Simulation summary

Q: What does PET-OMAD-S (machine-learned potential) give for tiemannite (mercury(II) selenide)?
A: The average volume per atom is 28.8 A^3/atom.
As measured, it has a volume of 28.07 Å³/atom (diffraction).

Q: What does SevenNet-0 (machine-learned potential) give for Na8IrPtO8 in P4/m?
A: The average volume per atom is 14.4 A^3/atom.

Q: What does rVV10 give for Ga2TeSe in R3m?
A: The average volume per atom is 28.5 A^3/atom.

Q: What does DFT (PBE) give for Ga4CaO7 in #15?
A: The average volume per atom is 14.0 A^3/atom.
Measurements on it find a volume of 13.36 Å³/atom (diffraction).

Q: What does PET-OMAD-S (machine-learned potential) give for CsGaSe3 in P21/c?
A: The average volume per atom is 31.3 A^3/atom.
Measurements on it find a volume of 32.34 Å³/atom (diffraction).

Task: estimate the MACE-MPA-0 (machine-learned potential) result for Ga2AlScO6 in #8.
Answer: average volume per atom 10.7 A^3/atom

Q: What does r2SCAN meta-GGA give for Ga2Te5 (digallium pentatelluride) in #87?
A: The average volume per atom is 32.7 A^3/atom.

Q: What does MACE-MPA-0 (machine-learned potential) give for VGeSi in #22?
A: The average volume per atom is 13.6 A^3/atom.

Task: estimate the PBE+D3 result for RbGaS2 in C2/c.
Answer: average volume per atom 29.5 A^3/atom

Q: What does DFT (PBEsol) give for ZnBeSeTe in #156?
A: The average volume per atom is 22.4 A^3/atom.

Q: What does DFT (PBE) give for NbAs (niobium monoarsenide) in #109?
A: The average volume per atom is 17.9 A^3/atom.
When it is measured, the volume is 17.39 Å³/atom (diffraction).

Task: estimate the DFT (PBEsol) result for ordered In0.4Al0.6 in #2.
Answer: average volume per atom 20.5 A^3/atom

Q: What does SevenNet-l3i5 (machine-learned potential) give for Al2SrSi2 in #164?
A: The average volume per atom is 22.8 A^3/atom.

Task: estimate the DFT (PBE) result for orthorhombic diiron nitride.
Answer: average volume per atom 9.4 A^3/atom
In the lab, Fe2N (P-31m) shows a volume of 9.75 Å³/atom (diffraction).

Task: estimate the PET-OMAD-S (machine-learned potential) result for MoSiC2 in #186.
Answer: average volume per atom 11.4 A^3/atom

Task: estimate the revPBE result for RbCs3Br2I2 in #107.
Answer: average volume per atom 50.0 A^3/atom

Task: estimate the PET-OMat-S (machine-learned potential) result for LiAsSe2 in #12.
Answer: average volume per atom 22.7 A^3/atom
Experimentally, LiAsSe2 (Cc) has a volume of 21.74 Å³/atom (100 K, diffraction).

Task: estimate the DFT (PBEsol) result for ZrTiO4 in I41md.
Answer: average volume per atom 11.5 A^3/atom

Task: estimate the PET-OMAD-S (machine-learned potential) result for V2NbTaTi2N6 in #5.
Answer: average volume per atom 9.5 A^3/atom

Task: estimate the DFT-LDA result for PtTe2 (platinum ditelluride) in #164.
Answer: average volume per atom 23.4 A^3/atom
As measured, it has a volume of 24.43 Å³/atom (diffraction).

Q: What does DFT (PBE) give for CsGaS2-mC16 in C2/c?
A: The average volume per atom is 33.1 A^3/atom.
When it is measured, the volume is 30.83 Å³/atom (diffraction).

Task: estimate the SevenNet-0+D3(BJ) (machine-learned potential) result for Ta2O5 (ditantalum pentoxide) in #65.
Answer: average volume per atom 14.0 A^3/atom
In experiments on Ta2O5 (Pmmm), the volume is 12.73 Å³/atom (diffraction).

Task: estimate the rigid-ion Morse (force field) result for tetragonal germanium(IV) oxide.
Answer: average volume per atom 9.4 A^3/atom
Experimentally, it has a volume of 9.26 Å³/atom (diffraction).

Task: estimate the DFT-LDA result for Nb3VO8 in C222.
Answer: average volume per atom 11.0 A^3/atom